Simulation summary

Within r2SCAN+U+rVV10, orthorhombic Cr2FeBr6 [Pnnm, No. 58] is found to have a formation energy of -0.88 eV atom⁻¹.
orthorhombic CdBaO2 [Pnma, No. 62] was studied in r2SCANh, where its formation energy equals -2.05 eV atom⁻¹.
monoclinic Co2F7 [Cm, No. 8] was studied in DFT (r2SCAN), where its formation energy equals -1.91 eV atom⁻¹.
monoclinic Pd3Mn13Ba8O40 [P2/m, No. 10] was studied in r2SCAN+U, where its formation energy equals -2.08 eV atom⁻¹.
Within DFT (r2SCAN), hexagonal NiRbO3 [P63/mmc, No. 194] is found to have a formation energy of -1.00 eV atom⁻¹.
AlB3O6 [P-1] was studied in r2SCAN+rVV10, where its formation energy equals -2.74 eV atom⁻¹.
Within r2SCAN+U, monoclinic CrZnF4 [C2/m, No. 12] is found to have a formation energy of -2.63 eV atom⁻¹.
Within DFT (r2SCAN), orthorhombic Al5Ni2Ce [Immm, No. 71] is found to have a formation energy of -0.61 eV atom⁻¹.
Within hybrid DFT (HSE06), TeO2 [Pmc21] is found to have a formation energy of -0.89 eV atom⁻¹. When TeO2 (P41212) is measured, the formation enthalpy is -77.69 kcal/mol (298 K).
Within DFT (r2SCAN), rhombohedral V2MgB6 [R-3m, No. 166] is found to have a formation energy of -0.60 eV atom⁻¹.
Cu2CrO5 [C2/c] was studied in DFT (r2SCAN), where its formation energy equals -1.23 eV atom⁻¹.
Within r2SCAN+U, MnTiO4 [P-421m] is found to have a formation energy of -2.55 eV atom⁻¹.
Within DFT (r2SCAN), triclinic Ga4ZnCuS8 [P1, No. 1] is found to have a formation energy of -0.75 eV atom⁻¹.
monoclinic CrAsO4 [P21/c, No. 14] was studied in r2SCAN+U, where its formation energy equals -1.83 eV atom⁻¹. In experiments on CrAsO4 (phase not stated), the formation enthalpy is -1062.1 kJ/mol (298.15 K).
trigonal V5Li2F12 [P-3, No. 147] was studied in r2SCAN+rVV10, where its formation energy equals -3.01 eV atom⁻¹.
rhombohedral ThRa2SbO6 [R-3, No. 148] was studied in DFT (r2SCAN), where its formation energy equals -2.83 eV atom⁻¹.
Within DFT (r2SCAN), orthorhombic Ni6LaP2 [Cmcm, No. 63] is found to have a formation energy of -0.54 eV atom⁻¹.
Within DFT-PBEsol, hexagonal CoSc2 [P6222, No. 180] is found to have a formation energy of -0.23 eV atom⁻¹. Measurements on CoSc2 (I4/mcm) find a formation enthalpy of -80.2 kJ/mol (give or take 0.02, by direct synthesis calorimetry).
trigonal BaB2O3F2 [P31m, No. 157] was studied in DFT (r2SCAN), where its formation energy equals -3.18 eV atom⁻¹.
trigonal Y2KAsTe2 [P-3m1, No. 164] was studied in DFT-PBE, where its formation energy equals -1.44 eV atom⁻¹.
Within DFT (r2SCAN), orthorhombic RhW [Pmma, No. 51] is found to have a formation energy of -0.14 eV atom⁻¹.
Within DFT-PBE, Ca3AlN3 [C2/m] is found to have a formation energy of -0.96 eV atom⁻¹.
Within DFT (r2SCAN), tetragonal NbInBa4O8 [I41/amd, No. 141] is found to have a formation energy of -2.90 eV atom⁻¹.
Within DFT (r2SCAN), cubic GaYb [Pm-3m, No. 221] is found to have a formation energy of -0.61 eV atom⁻¹.